Calculated properties

Within HSE06@PBE, SnCdO2 (space group No. 8) (on the lattice of SnZnO2) is found to have a computed bandgap energy of 2.37 eV.

In the lab, unstrained ScS (Fm-3m) shows a band gap of 0 eV (metallic, no gap). Within PBE, rocksalt ScS (space group No. 225) (+1.5% biaxial strain in the (111) plane) is found to have a computed bandgap energy of 0.00 eV.

Within PBE0@PBE, Li4NH (space group I41/a) (+1% biaxial strain in the (100) plane) is found to have a computed bandgap energy of 3.68 eV.

When CdH2O2 (P-3m1) is measured, the band gap is 4.45 eV (nanostructure, 40 nm, optical absorption). Within GW (G0W0 from PBE), beta-CdH2O2 is found to have a computed bandgap energy of 3.39 eV.

TiW2NbSi4 (space group No. 25) (+2% uniaxial strain along [010]) was studied in PBEsol, where its computed bandgap energy equals 0.00 eV.

Ti3ZrO8 (space group No. 6) was studied in HSE06, where its computed bandgap energy equals 4.52 eV.

When Al0.75Ga0.25N (alloy, wurtzite, P63mc) is measured, the band gap is 5.25 eV (film, 300 K, deep-UV photoluminescence). GaAl3N4 (space group No. 6) (-3% uniaxial strain along [100]) was studied in GW (G0W0 from PBE), where its computed bandgap energy equals 4.96 eV.

Ge3Si3N8 (space group No. 44) (-4.5% uniaxial strain along [100]) was studied in PBE, where its computed bandgap energy equals 2.27 eV.

Ni2In-type Cu2In was studied in optB86b-vdW, where its computed bandgap energy equals 0.00 eV.

In3GaP3Sb (space group No. 25) was studied in WC, where its computed bandgap energy equals 0.00 eV.

Sc3GaO6 (space group R3) (at 4 GPa) was studied in PBE0, where its computed bandgap energy equals 7.15 eV.

Within GW (G0W0 from PBE), tetragonal perovskite KNbO3 (-1.5% uniaxial strain along [110]) is found to have a computed bandgap energy of 2.85 eV.

When In2O3 (R-3c) is measured, the band gap is 3.0 eV (corundum type, approximate). Within HSE06@PBE, rhombohedral In2O3 is found to have a computed bandgap energy of 2.40 eV.

Cs6OBr4 (space group No. 167) (+0.8% biaxial strain in the (0001) plane) was studied in HSE06+D3(BJ), where its computed bandgap energy equals 2.87 eV.

TaWCo6 (space group P-6m2) (-3% uniaxial strain along [0001], other dimensions held) was studied in PBEsol, where its computed bandgap energy equals 0.00 eV.

HfNbGe4 (space group No. 22) (+3% biaxial strain in the (001) plane, other dimensions held) was studied in PBE+rVV10L, where its computed bandgap energy equals 0.00 eV.